First-principles data

Formula  Space group  Functional  Result  experimental value
anti-CdCl2-type diyttrium carbide  -  vdW-DF3-opt2  unit cell dimension a 3.579 angstrom; cell length c 18.187 angstrom  a = 3.617, c = 17.96 Å (anti-CdCl2 type)
TlBiTe2 (thallium bismuth telluride)  R-3m  B3LYP  unit cell dimension a 4.650 angstrom; cell length c 24.632 angstrom  a = 4.526, c = 23.12 Å (X-ray diffraction)
SmBiW2O9  Pnma  SCAN  unit cell dimension a 32.333 angstrom; cell length b 5.647 angstrom; cell length c 4.010 angstrom  a = 32.38, b = 5.664, c = 3.996 Å (293 K, diffraction, on the paper's own axes)
Sr2CaWO6  P21/c  AM05  unit cell dimension a 5.738 angstrom; cell length b 5.875 angstrom; cell length c 9.998 angstrom; beta 125.23 degrees  a = 5.77, b = 5.854 Å (powder X-ray diffraction, on the paper's own axes)
rock-salt praseodymium arsenide  -  PBEsol  unit cell dimension a 6.002 angstrom  a = 6.027 Å (NaCl structure)
Sc5Ge3  P63/mcm  vdW-DF-cx  unit cell dimension a 7.885 angstrom; cell length c 5.824 angstrom  a = 7.94, c = 5.88 Å (hexagonal)
CaAl2Si2O7(OH)2·H2O  Cmcm  PBEsol  unit cell dimension a 5.824 angstrom; cell length b 8.826 angstrom; cell length c 13.116 angstrom  a = 5.852, b = 8.797, c = 13.126 Å (296 K, diffraction, on the paper's own axes)
KBO2 (potassium metaborate)  R-3c  B3LYP  unit cell dimension a 12.823 angstrom; cell length c 7.554 angstrom  a = 12.79, c = 7.33 Å
FeGa3 (iron trigallide)  P42/mnm  PBEsol  unit cell dimension a 6.179 angstrom; cell length c 6.465 angstrom  a = 6.265, c = 6.559 Å (295 K, X-ray powder diffraction)
SmCrO3  Pnma  HSE06  unit cell dimension a 5.522 angstrom; cell length b 7.626 angstrom; cell length c 5.336 angstrom  a = 5.488, b = 7.626, c = 5.354 Å (powder, X-ray diffraction, on the paper's own axes)
stibnite Sb2S3  Pnma  PBE+D3  unit cell dimension a 11.161 angstrom; cell length b 3.845 angstrom; cell length c 10.944 angstrom  a = 11.292, b = 3.828, c = 11.205 Å (128 K, diffraction, on the paper's own axes)
orthorhombic germanium(IV) sulfide  -  SCAN  unit cell dimension a 11.708 angstrom; cell length b 22.667 angstrom; cell length c 7.150 angstrom  a = 11.66, b = 22.34, c = 6.86 Å (diffraction, on the paper's own axes)
Re4Si7  Cm  r2SCAN+D4  unit cell dimension a 23.081 angstrom; cell length b 3.132 angstrom; cell length c 8.269 angstrom; beta 92.77 degrees  -
cubic BaTiO3  Pm-3m  vdW-DF-cx  unit cell dimension a 3.978 angstrom  a = 4.006 Å (diffraction)
Ba3Gd2P4S16  Pbcn  revPBE  unit cell dimension a 19.825 angstrom; cell length b 10.633 angstrom; cell length c 13.068 angstrom  a = 19.127, b = 10.28, c = 12.648 Å (293 K, diffraction, on the paper's own axes)
Cs2PdSe8  I41/acd  HSE06  unit cell dimension a 15.256 angstrom; cell length c 13.465 angstrom  -